formula	symmetry	system	method	remark	result	experiment
ZrMoS4	Pmma	-	PBE+D3(BJ)	-	lattice parameter a 11.82 Å; length of lattice vector b 3.312 Å; c-axis lattice parameter 5.860 Å; volumetric mass density 4.566 g cm⁻³; average nearest-neighbor distance ⟨d_NN⟩ 2.444 Å; average interlayer spacing 5.910 Å	-
CsCl-type rubidium bromide	-	(110) slab, 17.3 Å thick layer	DFT-LDA	-	electron affinity (EA) 1.7 eV	-
ScInAl2N4	P3m1	neutral Sc vacancy, 32-atom cell	DFT (r2SCAN)	-	net spin magnetisation per cell 3.001 Bohr magnetons	-
HfGeO4	I41/a	neutral Ge vacancy, 24-atom cell	DFT (PBE)	-	max. atomic spin moment m_s 0.594 Bohr magnetons	-
Janus PtSSe	-	-	DFT-LDA	-	average Fermi velocity 4.140 10⁵ m/s	-
hexagonal HfFe6Ge6	P6/mmm	-	DFT (PBEsol)	not the ground state	DOS within ~0.4 eV of E_F 0.919 states/eV per atom; spin polarisation of the electronic states near the Fermi level -40.26 %; max. atomic spin moment m_s 1.324 Bohr magnetons	ordered moment = 1.9 μB (for Fe, powder neutron diffraction at low temperature)
monoclinic Ga2Al2SiO8	Cm	germanium substituting for aluminum (6-fold site), 1 in every 4 substituted	PBEsol+D3(BJ)	doubtful: it includes the strain energy of another functional's geometry	substitution energy 5.8 eV	-
GaAlN2	P4/mmm	-	DFT (PBEsol)	-	heat of formation -0.7 eV atom⁻¹	-
tetragonal hafnium oxide	P42/nmc	(100) slab, 8.9 Å thick layer	DFT (PBE)	-	ionisation energy 5.0 eV	-
orthorhombic Cs2SnBr2I4	Imm2	-	HSE06@PBE	-	calculated VBM–CBM gap 1.2 eV	Cs2SnBr2I4 (alloy, Fm-3m): band gap = 1.4 eV (film, from diffuse reflectance spectra)
monoclinic yttrium niobate	P2/c	(001) slab, 10.5 Å thick layer	DFT (r2SCAN)	-	calculated minimum vertical band gap 4.035 eV	bulk YNbO4 (C2/c): optical gap = 4.4 eV (luminescence excitation spectrum)
rhombohedral VCrTe3	R-3	-	revPBE	-	calculated VBM–CBM gap 0.0 eV	-
V2AlC MAX phase	P63/mmc	-	DFT (PBE)	-	DOS within ~0.4 eV of E_F 0.566 states/eV per atom	-
monoclinic HZO	P21/m	-	DFT (PBE)	-	lattice parameter a 5.254 Å; length of lattice vector b 3.607 Å; c-axis lattice parameter 7.209 Å	-
rutile-type silica	-	(110) slab, 14.8 Å thick layer	HSE06@PBE	-	ionisation energy 9.3 eV	SiO2 (amorphous): ionisation energy = 9.4 eV
kesterite-type CZTS	-	-	DFT (PBE)	-	lattice parameter a 5.470 Å; c-axis lattice parameter 10.94 Å	a = 5.434, c = 10.868 Å (kesterite, powder, X-ray diffraction)
monoclinic SnGe4SeTe4	Cm	phosphorus substituting for tellurium (site 4 of 4), 1 in every 12 substituted	rVV10	-	substitution energy 0.8 eV	-
rhombohedral SnSb2Se2Te2	R3m	indium substituting for tin, 1 in every 4 substituted	r2SCAN+rVV10	-	lattice parameter a 4.172 Å; c-axis lattice parameter 41.11 Å; ⟨d⟩ from the doped site to its 3 NNs 2.750 Å; relative change in mean atomic volume -1.385 %	-
trigonal lanthanum yttrium oxide	P-3m1	(11-20) slab, 7.6 Å thick layer	DFT (PBE)	-	ionisation energy 3.8 eV	-
monoclinic Ag2ZnSiO4	Pc	germanium substituting for silicon, 1 in every 4 substituted	PET-OMAD-S (machine-learned potential)	-	substitution energy 3.3 eV	-
orthorhombic CeRhAs	Pnma	(010) slab, 4.3 Å thick layer	PET-OMat-S+D3(BJ) (machine-learned potential)	-	specific surface energy 1.4 J m⁻²	-
γ-Si3N4	Fd-3m	C substituting for N, 3.12% C	rSCAN	-	calculated maximum bandgap in the neighbourhood of the Fermi energy 3.011 eV; calculated occupied-unoccupied gap 0.000 eV	undoped Si3N4 (Fd-3m): band gap = 5.05 eV
trigonal Pb2SnS3	P-3m1	neutral tin antisite on the sulfur site (next to 6 Pb), 24-site supercell, all Δμ = 0 relative to the elemental phases	SevenNet-0 (machine-learned potential)	-	energy of formation 1.9 eV	-
trigonal K2Pb2Si2O7	P-3	(10-10) slab, 9.9 Å thick layer	HSE06+D3(BJ)	-	electron affinity (EA) 1.1 eV	-